Simulation summary

Within HSE06, orthorhombic Ga2SnGeS6 in Fdd2 is found to have a heat of formation of -0.6 eV/atom.
Within PBE+D3, orthorhombic perovskite BaZrS3 is found to have a static dielectric constant of 68. In the lab, it shows a static permittivity of 80 (distorted perovskite (GdFeO3 type), single crystal, impedance spectroscopy).